Simulation summary

YCoSi2 (space group Cmcm) by r²SCAN -> formation energy -0.75 eV per atom
PbClF(001) covered by NaInSe2(10-14) by r2SCAN+rVV10 with HSE06 band edges -> valence offset (film less substrate) 2.14 eV, conduction offset (film less substrate) -0.363 eV
CaF2(111) covered by Sc2C(0001) by r2SCAN+rVV10 -> shortest distance across 2.22 Å, interface dipole 2.53 eV
rock-salt HfN (space group Fm-3m) by r²SCAN -> volume 11.6 Å³ per atom; vs experiment: volume 11.53 Å³/atom (diffraction)
P42/nmc ZrO2(001) on Pnma Sr3SiO(010) by r2SCAN+rVV10 -> work of separation 1.18 J/m², shortest distance across 1.99 Å, interface dipole 1.33 eV
ThSiO4(100) covered by Xe(111) by r2SCAN+rVV10 with HSE06 band edges -> valence offset (film less substrate) 0.0751 eV, conduction offset (film less substrate) 0.241 eV
Li3NbO4(100) covered by Al(100) by r2SCAN+rVV10 -> shortest distance across 1.85 Å, interface dipole 1.45 eV
bilayer with WSTe on top of PtS2 by r2SCAN+rVV10 with HSE06 band edges (remark: unreliable, as it has next to no gap) -> electron barrier from the lower sheet into the upper 1.15 eV
Bi2Te3(0001) covered by WSi2(110) by r2SCAN+rVV10 (remark: this method failed a lab check: work of separation) -> work of separation 1.38 J/m²
AlAsO4(01-12) covered by OsSi(100) by r2SCAN+rVV10 with HSE06 band edges -> valence offset (film less substrate) 3.92 eV, conduction offset (film less substrate) -1.51 eV
F-43m GaN(100) on P42/mnm MgTa2O6(100), fit 2 by r2SCAN+rVV10 -> work of separation 3.22 J/m², shortest distance across 1.86 Å, interface dipole 0.848 eV
SrTa4O11(10-12) covered by NbBO4(100) by r2SCAN+rVV10 with HSE06 band edges -> valence offset (film less substrate) -0.0599 eV, conduction offset (film less substrate) -0.669 eV
Ta(110)/La2O2S(0001) interface, fit 2 by r2SCAN+rVV10 with HSE06 band edges (remark: this method failed a lab check: a barrier's change between two metals on one substrate) -> electron barrier 0.685 eV, hole barrier 3.40 eV
bilayer with MgCl2 on top of HfNCl by r2SCAN+rVV10 with HSE06 band edges (remark: this method failed a lab check: barrier for holes) -> hole barrier from the lower sheet into the upper 1.73 eV
MoSSe monolayer (Se side down) contacted by Ta(110) by r2SCAN+rVV10 with HSE06 band edges (remark: this method failed a lab check: a barrier's change between two contacts, against spectra) -> electron barrier 0.952 eV, hole barrier 0.996 eV
zirconium tin carbide MAX phase by r2SCAN+rVV10 -> magnetic moment 0.00 μB per atom
GaAs/Al0.5Ga0.5As0.4375P0.5625 heterojunction on a (001) GaAs substrate by HSE06 with spin–orbit coupling -> electron barrier from the first layer into the second 0.0869 eV, hole barrier from the first layer into the second 0.458 eV, computed first layer's gap 1.30 eV, computed second layer's gap 1.85 eV
Ag2BaS2(10-11) covered by Ag(110), fit 3 by r2SCAN+rVV10 -> shortest distance across 2.61 Å, interface dipole 0.827 eV
ZrS(001)/CaSO4(010) interface by r2SCAN+rVV10 with HSE06 band edges (remark: this method failed a lab check: a barrier's change between two metals on one substrate) -> electron barrier 2.89 eV, hole barrier 5.33 eV
Sr3SnO(100)/GeAsSe(001) interface by r2SCAN+rVV10 with HSE06 band edges (remark: this method failed a lab check: a barrier's change between two metals on one substrate) -> electron barrier 1.11 eV, hole barrier 1.17 eV
InSe(0001) [P-6m2] covered by PtCoO2(0001), fit 2 by r2SCAN+rVV10 -> shortest distance across 2.37 Å, interface dipole 0.498 eV
hexagonal GaN(0001)A covered by ScAl3C3(0001), fit 2 by r2SCAN+rVV10 with HSE06 band edges -> valence offset (film less substrate) 2.77 eV, conduction offset (film less substrate) 0.296 eV
Ge(111) covered by La2O2Se(0001) by r2SCAN+rVV10 -> work of separation 0.355 J/m², shortest distance across 1.88 Å, interface dipole -2.06 eV
YNiSb(110) covered by KCl(100), fit 3 by r2SCAN+rVV10 with HSE06 band edges -> valence offset (film less substrate) -4.71 eV, conduction offset (film less substrate) 1.48 eV
Hf3Mn/a-Al2O3 stack by r²SCAN (remark: a learned potential made the glass) -> work function of the parted electrode 3.44 eV, unrelaxed work of separation 3.67 J/m²
Cu2MgSiSe4(010) covered by TiRu(110) by r2SCAN+rVV10 -> shortest distance across 2.28 Å, interface dipole -0.0873 eV
BaCdS2 (space group Pnma) by r2SCAN+rVV10 -> formation energy -1.63 eV per atom
Si(100) covered by BiInO3(110) by r2SCAN+rVV10 -> shortest distance across 1.61 Å, interface dipole -0.530 eV
Zr6CuO (space group P-1) by r²SCAN -> work of adhesion to Mg(0001) by r2SCAN 1.96 J/m², energy of the interface with Mg(0001) by r2SCAN 0.26 J/m², wetting ratio with Mg(0001) by r2SCAN 1.606
Nb(110) covered by Ti3Se4(11-20) by r2SCAN+rVV10 -> work of separation 2.12 J/m², shortest distance across 2.51 Å, contact potential -0.229 eV
LaNi2(111) covered by fcc Co(111) by r2SCAN+rVV10 -> shortest distance across 2.51 Å, contact potential 1.57 eV
Pt2Si deposited on Si(111) by r²SCAN -> interface energy 0.501 J/m²